DFT results

Experiment gives KAuPSe3 (C2/m) a band gap of 1.93 eV (powder, 295 K, diffuse reflectance absorption edge). Calculations on KAuPSe3 (space group C2/m) with DFT-HSE06 yield a calculated lowest direct band-gap energy E_dir of 2.084 eV. Calculations on ZnCdSeTe (space group P3m1) with evGW@r²SCAN yield a calculated lowest direct band-gap energy E_dir of 2.090 eV. With vdW-DF-cx, we obtain for Rb3AlF6 (space group I4/mmm) (in the unit cell of Cs3AlF6) a calculated lowest direct band-gap energy E_dir of 5.388 eV. Calculations on CdGaAlSe2TeS (space group P1) with evGW@r²SCAN yield a calculated lowest direct band-gap energy E_dir of 2.857 eV.